{"compound": "ordered Mg0.5Zn0.5Se", "space_group": "R-3m, No. 166", "method": "SevenNet-l3i5 (machine-learned potential)", "E_form [eV atom⁻¹]": -0.80}
{"compound": "ordered Ta0.5Nb0.5C", "space_group": "P-6m2, No. 187", "method": "vdW-DF-C09", "E_form [eV atom⁻¹]": -0.28}
{"compound": "ordered NaMg0.25Zn0.75As", "space_group": "I-42m, No. 121", "method": "PBEsol", "E_form [eV atom⁻¹]": -0.46}
{"compound": "RbLiS", "space_group": "P4/nmm", "method": "r2SCAN", "remark": "doubtful: it includes the strain energy of another functional's geometry", "E_form [eV atom⁻¹]": -1.40}
{"compound": "β-PbO2", "space_group": "P42/mnm", "method": "MACE-MPA-0 (machine-learned potential)", "E_form [eV atom⁻¹]": -1.00, "observed": "formation enthalpy -277 kJ/mol (tetragonal)"}
{"compound": "InBNAs", "space_group": "R3m, No. 160", "method": "PET-OMat-S (machine-learned potential)", "E_form [eV atom⁻¹]": -0.06}
{"compound": "Cu-Sn compound CuSn3", "space_group": "P4/mmm, No. 123", "method": "r2SCAN", "E_form [eV atom⁻¹]": 0.25}
{"compound": "Ir-Cu-Al compound IrCuAl2", "space_group": "P4/mmm, No. 123", "method": "PBE", "remark": "doubtful: it includes the strain energy of another functional's geometry", "E_form [eV atom⁻¹]": -0.55}
{"compound": "CsLi3F4", "space_group": "Pm-3m", "method": "PBE", "E_form [eV atom⁻¹]": -2.30}
{"compound": "ordered AlP0.5As0.5", "space_group": "R-3m, No. 166", "method": "r2SCAN", "E_form [eV atom⁻¹]": -0.32}
{"compound": "TaTiC2", "space_group": "P-6m2", "method": "PBE", "E_form [eV atom⁻¹]": -0.62}
{"compound": "wulfenite (lead(II) molybdate)", "method": "PBEsol", "E_form [eV atom⁻¹]": -1.89, "observed": "formation enthalpy -1051.9 kJ/mol (wulfenite, 298.15 K)"}
{"compound": "titanium niobium carbide (TiNbC2)", "space_group": "P4/mmm, No. 123", "method": "LDA", "E_form [eV atom⁻¹]": -0.83}
{"compound": "titanium niobium nitride (Ti3NbN4)", "space_group": "Pm-3m, No. 221", "method": "PBE", "E_form [eV atom⁻¹]": -1.55}
{"compound": "WTaCSi", "space_group": "Pmm2, No. 25", "method": "r2SCAN", "E_form [eV atom⁻¹]": -0.04}
{"compound": "LiAlO2", "space_group": "I41/amd", "method": "r2SCAN", "E_form [eV atom⁻¹]": -3.00, "observed": "LiAlO2 (P41212): formation enthalpy -1190 kJ/mol (298 K, Kubaschewski's thermochemical tables)"}